Computed values

Compound, Space group, Case, Theory, Result, lab value
tetragonal CeC2, -, -, r²SCAN-L, Ce spin magnetic moment ms 0.76 Bohr magnetons, "ordered moment 1.74 μB (for Ce, 5 K, neutron powder diffraction)"
defect chalcopyrite HgGa2S4, I-4, -, PBE, cell volume per atom 23.7 Å³ per atom, volume 22.21 Å³/atom (diffraction)
LaVI5O16, P2_1/c, -, LAK, cell volume per atom 16.0 Å³ per atom, "volume 15.52 Å³/atom (293 K, diffraction)"
rocksalt ScN, Fm-3m, -, r²SCAN+D3, E_f -2.26 eV/atom, formation enthalpy -75 kcal/mol (298 K)
NaAsS2, P2_1/c, -, r²SCANh, theoretical lowest direct bandgap 2.06 eV, band gap 2.23 eV
Bi12TiO20, I23, -, revTPSS, E_f -1.41 eV/atom, -
rock-salt PbTe, Fm-3m, -, vdW-DF-cx, compression modulus 44 GPa, bulk modulus 41 GPa (rock-salt)
Ba3ThSe7, Imm2, -, B3LYP, theoretical band gap 2.25 eV, -
GdScS3, Pnma, -, vdW-DF2, E_f -2.20 eV/atom, -
osbornite (TiN), -, -, r²SCAN+D3, elastic modulus C33 651 GPa; elastic modulus C44 182 GPa; elastic modulus C66 182 GPa, C44 163 GPa (cubic)
B1 LiF, -, -, B3LYP, Debye temperature (ΘD) 712 K, Debye temperature 736 K (calorimetric)
La3S4, I-43d, -, revTPSS, E_f -2.29 eV/atom, formation enthalpy -401 kcal/mol (298 K)
pyrite-type PtSb2, Pa-3, -, RPBE, cell volume per atom 23.9 Å³ per atom, volume 22.28 Å³/atom (diffraction)
rutile ZnF2, P4_2/mnm, -, revPBE+D3, isotropic modulus of rigidity 31.1 GPa; isotropic Young's modulus 84.3 GPa; effective isotropic Poisson ratio 0.355; elastic modulus C11 107 GPa; elastic modulus C12 87.9 GPa; elastic modulus C13 80.8 GPa, "shear modulus 39.4 GPa, Poisson's ratio 0.334 (rutile, 296 K, Hill average from single-crystal elastic constants, ultrasonic pulse), C11 125.5 GPa, C12 91.8 GPa, C13 83 GPa"
Cs2CO3, P2_1/c, -, HSE06, theoretical band gap 4.88 eV, -
BiSeI, Pnma, -, revTPSS, cell volume per atom 33.1 Å³ per atom, "volume 32.34 Å³/atom (293 K, diffraction)"
CeB6, Pm-3m, -, PBEsol, lattice parameter a 4.090 angstrom, a = 4.142 Å (polycrystal)
geikielite (MgTiO3), R-3, -, HSE06, maximum Gamma-point phonon wavenumber with the LO-TO correction 830 cm-1, -
Sr(N3)2, Fddd, -, r²SCAN+D4, ε(0) 6.2, static permittivity 8.3
B1 NaF, -, -, r²SCAN+D4, lattice parameter a 4.586 angstrom, "a = 4.633 Å (cubic, 298 K, asymmetric X-ray film method)"
L21 Co2MnGe, -, -, "PET-OMATPES (a learned potential that was trained on r²SCAN), at its own relaxed structure and not DFT's", cell volume per atom 11.5 Å³ per atom, -
TlAsSe2, P21/c, on the r2SCAN+rVV10 structure, "r²SCAN+rVV10 with independent particles and HSE06's gap, where absorption reaches 1 per μm", theoretical optical band gap 1.58 eV, -
NaSc(SeO3)2, Pnma, -, revPBE+D3, theoretical band gap 3.85 eV, "optical gap 5.5 eV (298 K, UV-vis diffuse reflectance)"
SrIn2O4, Pnma, at the r²SCAN equilibrium geometry, LAK, theoretical band gap 2.90 eV, "band gap 3.8 eV (orthorhombic, powder, UV-vis diffuse reflectance)"